Calculated properties

PET-MAD-S 1.6 (machine-learned potential) run on LuInSe₂ (space group #160), (0001) in-plane biaxial strain of +1% (remark: without LO-TO splitting) finished: highest zone-center phonon = 165 cm-1
HSE06+D3(BJ) run on Nb₄S₃Se₅ (space group #156), uniaxially strained by -1.2% along [11̄00] finished: calculated band gap = 0.00 eV
PBEsol run on rock-salt NaBr (space group #225), uniaxially strained by -1% along [110] finished: volume = 25.8 Å³/atom [expt.: unstrained NaBr (Fm-3m): volume = 26.65 Å³/atom (305 K, diffraction)]
HSE06 run on BSi₂As (space group #122) finished: electron effective mass = 0.28 m_e
PBEsol+D3(BJ) run on Mg₂CdZnSe₄ (space group #8), (001) in-plane biaxial strain of -0.8% finished: calculated band gap = 1.43 eV
PBEsol run on Ba₄SSe₃ (space group #123) (remark: without LO-TO splitting) finished: highest zone-center phonon = 192 cm-1
vdW-DF-cx run on PtSSe (space group #12), (100) in-plane biaxial strain of +2.4% finished: energy relative to the unstrained cell = 13.27 meV/atom, mean in-plane stress, positive in tension = 4.174 GPa
HSE06 run on BaTiWO₆ (space group #149) finished: calculated band gap = 4.59 eV
LDA run on ScIrGa2 (space group Cmcm), at 1.5 GPa finished: density of states within about 0.2 eV of the Fermi level = 0.606 states/eV per atom
rSCAN run on AgPtNiZn (space group I-4m2) (remark: doubtful: it includes the strain energy of another functional's geometry) finished: formation energy = -0.12 eV/atom
SevenNet-0 (machine-learned potential) run on KNO₃ (space group #155) finished: formation energy = -1.05 eV/atom [expt.: KNO3 (rhomb): formation enthalpy = -494.5 kJ/mol (298 K)]
HSE06 run on In₃AsS₃ (space group #8), uniaxially strained by +1.5% along [001] finished: lowest optical phonon at the zone centre (negative if imaginary) = 38.19 cm⁻¹
AFQMC run on InB₂AlN₄ (space group #82) finished: cohesive energy = 5.461 eV/atom
PBEsol run on GaIn₃As₂PSb (space group #6) finished: calculated band gap = 0.00 eV
rVV10 run on As₂Se₃ (space group #12), uniaxially strained by -3% along [100] finished: volume = 24.6 Å³/atom [expt.: unstrained As2Se3 (C2/m): volume = 23.13 Å³/atom (diffraction)]
PBEsol run on YZrZn2 (space group P4/mmm) finished: density of states within about 0.2 eV of the Fermi level = 0.849 states/eV per atom, mean Fermi velocity = 2.436 10⁵ m/s, shear modulus (Hill average) = 37.23 GPa, Young's modulus (Hill average) = 97.87 GPa, elastic constant C11 = 112.5 GPa, elastic constant C12 = 75.27 GPa
HSE12 run on delta-AuSn (space group P63/mmc), +0.5% uniaxial strain along [0001] finished: volume = 22.9 Å³/atom [expt.: unstrained AuSn (P63/mmc): volume = 22.35 Å³/atom (diffraction)]
vdW-DF2 run on O1-NiO₂, uniaxially strained by +1.6% along [11̄00] (remark: doubtful: it relaxed to a cell whose proportions differ from the given one's by over 8%) finished: lowest optical phonon at the zone centre (negative if imaginary) = 445.5 cm⁻¹
PBEsol run on TiRhCuGa (space group #216) (remark: without LO-TO splitting) finished: highest zone-center phonon = 242 cm-1
r2SCAN run on CsSiS₃ (space group #2) finished: volume = 28.4 Å³/atom
HLE16 run on CdIn4As4S (space group R3m), on the lattice of CdIn4Sb4S finished: calculated band gap = 0.00 eV
MACE-MPA-0 (machine-learned potential) run on Zr₅Hg (space group #123) (remark: without LO-TO splitting) finished: highest zone-center phonon = 152 cm-1
PBEsol run on Mg₅Pd (space group #189) finished: lowest optical phonon at the zone centre (negative if imaginary) = 88.94 cm⁻¹
HSE06 run on YScZn2 (space group Fm-3m) finished: density of states within about 0.2 eV of the Fermi level = 0.645 states/eV per atom, mean Fermi velocity = 4.690 10⁵ m/s
AM05 run on TiNbNi₂Zn₂ (space group #164) finished: volume = 13.2 Å³/atom
AM05 run on Pd₄AgAl₅ (space group #123) finished: density of states within about 0.2 eV of the Fermi level = 0.292 states/eV per atom
r2SCAN+D3(BJ) run on Pt₃S₄Se₂ (space group #12) finished: formation energy = -0.49 eV/atom
r2SCAN run on CeCuOSe (space group P4/nmm) finished: density of states within about 0.2 eV of the Fermi level = 0.471 states/eV per atom, spin polarisation near the Fermi level = 100 %, largest spin moment on one atom = 0.907 μB
rMS-RPBEl run on Ta₂Pd (space group #129), sheared by +2.25% between the [001] and [100] axes finished: density of states within about 0.2 eV of the Fermi level = 0.810 states/eV per atom
r2SCAN run on AgPbBr₃ (space group #6), (001) in-plane biaxial strain of -1.2% finished: calculated smallest direct gap = 2.777 eV
r2SCAN run on famatinite Cu3SbS4 (space group I-42m) (remark: without LO-TO splitting) finished: highest zone-center phonon = 317 cm-1 [expt.: Cu3SbS4 (I-42m): highest zone-centre phonon = 340 cm⁻¹ (nanostructure, micro-Raman)]
r2SCAN run on LaAg₄Ga₂ (space group #139) finished: formation energy = -0.20 eV/atom